- Cs2FeBrF6 (I4/mmm): LDA magnetic moment per atom 0.5 μ_B/atom
- BaIrRh2In4 (R-3m): PBEsol lowest zone-centre optic mode frequency (negative when imaginary) 68.81 1/cm
- CoGa2Al6 (P-62m): MGGAC calculated electronic band gap 0.0 eV
- Ti3Ni3Ge2Si (Imm2): SevenNet-l3i5 (machine-learned potential) atomic volume 15 Å³/atom
- C14H12N2O4 (P-1), -0.8% biaxial strain in the (001) plane: r²SCAN+D3(BJ) (remark: doubtful: the cell may not be fully relaxed) electron effective mass m* 3.39 m0
- Mn16SnGe (C2/m): PET-OMat-S (machine-learned potential) modulus of rigidity (Hill average) 56.65 GPa, aggregate Young's modulus Y (VRH) 151.2 GPa, ν_VRH 0.335, isotropic aggregate V_P 5.160 km/s, polycrystalline transverse sound velocity 2.571 km/s, Debye characteristic temperature from elastic data 380.3 K
- Ni3AgCu2In2 (R3m): MACE-MPA-0 (machine-learned potential) C11 199.0 GPa, C12 99.24 GPa, C13 70.93 GPa, C33 213.8 GPa, C44 19.34 GPa
- HfNb3O8 (R-3m), -2% biaxial strain in the (0001) plane: r2SCAN lattice constant a 3.514 Å, lattice parameter c 34.83 Å, calculated density 7.826 g cm⁻³, average nearest-neighbor distance 2.148 Å
- Mg3HgZn3S7 (R3m): OFR2 (remark: doubtful: it includes the strain energy of another functional's geometry) formation enthalpy -1.0 eV/atom
- fluorite-type strontium chloride: rev-vdW-DF2 energy per atom referenced to the P63/mmc structure -140.2 meV atom⁻¹
- FeNiMn2O6 (R3), on the lattice of FeNiTi2O6: vdW-DF-C09 calculated electronic band gap 0.0 eV
- CrTl (Fd-3m): HISS calculated electronic band gap 0.0 eV
- Sn2VTe4 (P-1): PBEsol+DMFT largest local d moment surviving at long times in the paramagnet 2.813 μB, largest instantaneous d-shell magnetic moment 3.058 μB
- FeCo2B4 (Immm): PET-OMat-S (machine-learned potential) lowest zone-centre optic mode frequency (negative when imaginary) 115.6 1/cm
- NiAs-type titanium monotelluride (P63/mmc): PBEsol atomic volume 20 Å³/atom; vs measured: volume 20.34 Å³/atom (diffraction)
- Ag7AuCd2Sb (Cm): MACE-MPA-0 (machine-learned potential) lowest zone-centre optic mode frequency (negative when imaginary) 51.56 1/cm
- O3-sodium cobalt oxide: PBEsol electron effective mass m* 1.06 m0
- Sn2Se3 (tin sesquiselenide) (R-3m): MS-B86bl average DOS within approximately ±0.2 eV of the Fermi level 0.165 states/eV per atom
- PbSn4HgSe6 (P2/m), +1% biaxial strain in the (010) plane: PBEsol average DOS within approximately ±0.4 eV of the Fermi level 0.268 states/eV per atom, strain energy 1.236 meV atom⁻¹, average in-plane stress (tensile positive) 0.726 GPa
- Hg2TlAlCl4 (Cm): LDA electron effective mass m* 0.68 m0
- Rh6CuNiAl4 (I4/mmm), -2.4% biaxial strain in the (001) plane: PBEsol average DOS within approximately ±0.4 eV of the Fermi level 0.717 states/eV per atom, spin polarization near the Fermi level -22.01 %, largest local magnetic moment (spin contribution) 0.769 μB, average in-plane stress (tensile positive) -6.670 GPa
- IrCo3 (Imm2): PBEsol average DOS within approximately ±0.2 eV of the Fermi level 1.173 states/eV per atom, average v_F 2.619 10⁵ m/s, spin polarization near the Fermi level -9.50 %, largest local magnetic moment (spin contribution) 1.599 μB, E_MAE (easy axis > 0) -0.664 meV atom⁻¹, magneto-crystalline anisotropy energy (MAE) per volume (positive values favour an easy axis) -9.291 MJ/m³
- Ba2NiAl (R3m): r²SCAN+rVV10 (remark: doubtful: it includes the strain energy of another functional's geometry) formation enthalpy -0.1 eV/atom
- Hf2CAs (P63/mmc), -1% biaxial strain in the (0001) plane: HISS atomic volume 16 Å³/atom
- NbMoGa6 (P4/mmm): PBEsol average DOS within approximately ±0.2 eV of the Fermi level 0.401 states/eV per atom, spin polarization near the Fermi level 32.62 %, modulus of rigidity (Hill average) 69.37 GPa, aggregate Young's modulus Y (VRH) 178.9 GPa, C11 202.0 GPa, C12 147.6 GPa
- Y3GaO6 (Cmc21): HSEsol calculated electronic band gap 5.4 eV; vs measured: band gap 5.49 eV (powder, UV-visible absorption)
- ZrPt2Se6 (C2/m), -1.2% biaxial strain in the (001) plane: GW (G0W0 from HSE06) calculated smallest direct gap 1.326 eV
- Sn4SSe2Te (R3m): PET-MAD-S 1.6 (machine-learned potential) atomic volume 28 Å³/atom
- Si2Te3 (silicon telluride) (P-31m): LDA calculated electronic band gap 0.0 eV; vs measured: Si2Te3 (hexagonal, P-31c): band gap 1.89 eV
- Sc4AlSeS2 (P2/m): HSE06 calculated electronic band gap 0.0 eV
- Mo2NbSnS8 (Amm2): rVV10 average DOS within approximately ±0.4 eV of the Fermi level 0.463 states/eV per atom
- Al5NPAs3 (R3m): HSE12s calculated electronic band gap 0.6 eV